Compound, Symmetry, System, measured, Functional, Result
Ti₅Ru₆Zn, C2/m, "Ti-site Nb (Nb(Ti)) (site 2 of 3), 1 in 10", -, DFT-PBEsol, lattice constant a 7.475 Å; unit-cell edge length b 12.84 Å; unit-cell parameter c 4.301 Å; mean distance between the dopant and its 14 nearest neighbours 2.822 Å; atomic volume change ΔΩ/Ω_0 0.902 %
YIn7, Fm-3m, -, -, DFT-r2SCAN, lattice constant a 9.362 Å
K₃NiO₂, P4₁2₁2, "Ni-site Co (Co(Ni)), 1 in 4", -, DFT-HSE06, lattice constant a 6.039 Å; unit-cell parameter c 14.06 Å; mean distance between the dopant and its 2 nearest neighbours 1.756 Å; atomic volume change ΔΩ/Ω_0 0.360 %
hexagonal Sb₂Te, -, "Sb-site Ag (Ag(Sb)) (site 3 of 3), 16.7% Ag", -, r2SCAN+rVV10, lattice constant a 4.228 Å; unit-cell parameter c 16.88 Å; mean distance between the dopant and its 3 nearest neighbours 2.784 Å; atomic volume change ΔΩ/Ω_0 -8.752 %
BaGa₄O₇, Pmn2₁, "Ga-site Cd (Cd(Ga)) (site 1 of 2), 1 in 16", -, DFT-HSE06, lattice constant a 13.35 Å; unit-cell edge length b 5.407 Å; unit-cell parameter c 4.983 Å; mean distance between the dopant and its 4 nearest neighbours 2.222 Å; atomic volume change ΔΩ/Ω_0 1.067 %
calcium chloride (CaCl₂), -, "(101) thin film, about 14 Å thick", -, DFT-PBEsol, lattice constant a 6.344 Å; unit-cell edge length b 7.573 Å; mean nearest-neighbor separation 2.671 Å; out-of-plane distance between the outermost atoms 12.39 Å
ScPt₇, Fm3̄m, "Pt-site Au (Au(Pt)) (next to 10 Pt and 2 Sc), 1 in 28", -, DFT-r2SCAN, lattice constant a 7.935 Å; mean distance between the dopant and its 12 nearest neighbours 2.822 Å; atomic volume change ΔΩ/Ω_0 0.447 %
germanium disulfide (GeS₂), Fdd2, "Ge-site Ir (Ir(Ge)) (site 1 of 2), 16.7% Ir", -, DFT-HSE06, lattice constant a 10.62 Å; unit-cell edge length b 23.13 Å; unit-cell parameter c 8.782 Å; mean distance between the dopant and its 4 nearest neighbours 2.279 Å; atomic volume change ΔΩ/Ω_0 3.402 %
Sn₄SbAs₂, I4̄2m, -, -, DFT-r2SCAN, lattice constant a 5.841 Å; unit-cell parameter c 12.54 Å; density ρ 5.794 g/cm3; mean nearest-neighbor separation 2.746 Å; smallest interatomic separation 2.712 Å
Hf₆PtGe₂, P31m, -, -, DFT-r2SCAN, lattice constant a 7.547 Å; unit-cell parameter c 3.586 Å
MnPt₂Ni₉, P3̄m1, -, -, DFT-PBEsol, lattice constant a 5.055 Å; unit-cell parameter c 6.196 Å; density ρ 11.79 g/cm3; mean nearest-neighbor separation 2.507 Å; smallest interatomic separation 2.506 Å
ZrInSn, Cmcm, -, -, DFT-r2SCAN, lattice constant a 4.170 Å; unit-cell edge length b 15.57 Å; unit-cell parameter c 4.197 Å; density ρ 7.915 g/cm3; mean nearest-neighbor separation 2.971 Å; smallest interatomic separation 2.960 Å
orthorhombic calcium titanate, -, "Ti-site vanadium, 1 in 8", -, DFT-r2SCAN, lattice constant a 5.450 Å; unit-cell edge length b 7.597 Å; unit-cell parameter c 5.363 Å; mean distance between the dopant and its 6 nearest neighbours 1.934 Å; atomic volume change ΔΩ/Ω_0 -0.341 %
Hf₄TiCN₄, I4/m, -, -, DFT-r2SCAN, lattice constant a 7.143 Å; unit-cell parameter c 4.474 Å
Sb₂Se₂Te, R3m, -, "a = 4.112, c = 29.495 Å (diffraction)", r2SCAN+rVV10, lattice constant a 4.119 Å; unit-cell parameter c 29.71 Å
SnGe₂STe₂, Pm, "S-site N (N(S)) (next to 4 Ge and 2 Sn), 1 in 4", -, DFT-r2SCAN, lattice constant a 7.454 Å; unit-cell edge length b 4.042 Å; unit-cell parameter c 11.09 Å; mean distance between the dopant and its 6 nearest neighbours 2.775 Å; atomic volume change ΔΩ/Ω_0 -2.542 %